Computed values

## TeO3 (space group P6/mmm), spin-paired calculation
r2SCAN results
mean atomic volume: 14.2 Å³ per atom
measured: TeO3 (R-3c): volume 11.27 Å³/atom (diffraction)

## Ag2ThP2 (space group P-3m1)
r2SCAN results
mean atomic volume: 21.1 Å³ per atom